DFT results

With optB88-vdW, we obtain for C4Cl6Ge2O4Ru (space group P21/c) (at 3 GPa) a volume of 18.6 Å³/atom. Experiment gives C4Cl6Ge2O4Ru (P21/c) at ambient pressure a volume of 22.58 Å³/atom (diffraction).
Calculations on tetragonal Nb5MoSn2 (space group P-4m2) ((001) biaxial strain, ε = -2%) with GGA-PBEsol yield a volume of 17.3 Å³/atom.
Calculations on BaSr2CdTe4 (space group P2/m) with r²SCAN yield a volume of 37.3 Å³/atom.
Calculations on fergusonite lutetium niobate (space group C2/c) ((001) biaxial strain, ε = +4.5%) with MACE-MPA-0 (machine-learned potential) yield a volume of 12.5 Å³/atom.